Benchmark for Tm3Cu4Ge4 (Immm)

### Volume
| source | value | notes |
|---|---|---|
| DFT-r2SCAN | 16.87 Å³/atom | calculated |
| DFT-PBE | 17.31 Å³/atom | calculated |
| expt. | 17.05 Å³/atom | diffraction |